Computed values

Nb2TiVO8 (Cm, No. 8) by PBEsol → volume 12.5 Å³ per atom
SnGe6Si3 (Cm, No. 8) by r2SCAN+rVV10 → mean electron effective mass 0.19 electron masses
L10 NiCu (P4/mmm) by PBEsol (remark: doubtful) → density of states within about 0.2 eV of the Fermi level 1.142 states/eV per atom
ReIrCu2N6 (R-3, No. 148), at 4 GPa by PET-OMAD-S (machine-learned potential) → volume 10.0 Å³ per atom
Al4P3As (R-3m, No. 166) by GFN1-xTB (tight binding) → lowest optical phonon at the zone centre (negative if imaginary) 88.04 cm⁻¹
Pb2TiSnO6 (Amm2, No. 38), +2.25% shear strain between [001] and [010] by PBE → mean distance to the nearest neighbour 2.048 Å, shortest distance from Ti to its first shell of neighbours 1.774 Å, longest distance from Ti to its first shell of neighbours 2.036 Å
InGa4N5 (Imm2, No. 44) by PBE → volume 12.5 Å³ per atom
LaAlGe (I41md) by AM05 → volume 22.9 Å³ per atom [observed: volume = 23.23 Å³/atom (diffraction)]
GaAl5P3As3 (P3m1), -2% biaxial strain in the (0001) plane by r2SCAN (remark: without LO-TO splitting) → highest zone-center phonon frequency 475 cm⁻¹
WTiGe2 (Pmm2), -1.5% uniaxial strain along [001] by r2SCAN+rVV10 → computed band gap 0.00 eV
plumbous oxide (P4/nmm, No. 129), on the lattice of SnO by PBE+D3(BJ) → lowest optical phonon at the zone centre (negative if imaginary) 93.37 cm⁻¹
MgZnSn2H6 (Amm2, No. 38) by PW91 (remark: doubtful: it includes the strain energy of another functional's geometry) → formation energy 0.25 eV per atom